crystal; space group; system; experiment; theory; result
CoSe; P63/mmc; on the lattice of TiSe; -; PW91; computed band gap 0.00 eV
α-Bi; -; -; volume = 35.39 Å³/atom (diffraction); AM05; average volume per atom 34.8 Å3/atom